Li(H2SeO3)(HSeO3) in Pc by DFT-r2SCAN => lattice constant a 5.460 Å, unit-cell edge length b 7.935 Å, c 7.137 Å, lattice angle β 122.91 degrees
stibnite antimony(III) sulfide by rev-vdW-DF2, Reuss's bound, as under hydrostatic pressure => compression modulus 27 GPa; vs expt.: bulk modulus 26.9 GPa (pressure-volume equation of state)
marcasite-type OsAs2, at the r²SCAN equilibrium geometry by r2SCANh => calculated Eg 1.28 eV; vs expt.: optical gap 0.9 eV (300 K, direct)
rutile ferrous fluoride in No. 136 by AM05 => compression modulus 109 GPa; vs expt.: bulk modulus 100 GPa (rutile, single crystal, 298 K, isothermal, K' fixed at 4.65, X-ray diffraction compression)
cubic perovskite CsCaCl3 in Pm-3m by RPBE => lattice constant a 5.602 Å; vs expt.: a = 5.399 Å (cubic perovskite, 260 K, neutron powder diffraction)
Ni3Sn4 in C2/m by BLYP => lattice constant a 12.667 Å, unit-cell edge length b 4.156 Å, c 5.396 Å, lattice angle β 103.73 degrees; vs expt.: a = 12.214, b = 4.06, c = 5.219 Å (diffraction, on the paper's own axes)
orthorhombic manganese metagermanate (MnGeO3) in No. 61 by SCAN => lattice constant a 5.460 Å, unit-cell edge length b 19.292 Å, c 9.237 Å; vs expt.: a = 5.437, b = 19.245, c = 9.228 Å (diffraction, on the paper's own axes)
rhombohedral manganese bismuth telluride (Bi2MnTe4) in No. 166 by revPBE+D3 (remark: D3 may have made this false) => enthalpy of formation -0.25 eV atom⁻¹
perovskite rubidium manganese trifluoride in No. 221 by revPBE+D3 => enthalpy of formation -2.55 eV atom⁻¹
orthorhombic iodine by DFT-r2SCAN => V/N 43.9 Å³/atom; vs expt.: volume 41.15 Å³/atom (100 K, diffraction)
A15 vanadium-gallium by revPBE => V/N 13.9 Å³/atom
LaRh in Cmcm by BEEF-vdW, with its ensemble's spread => enthalpy of formation -0.76 eV atom⁻¹; vs expt.: formation enthalpy -113 kJ/mol (298 K, high temperature calorimetry)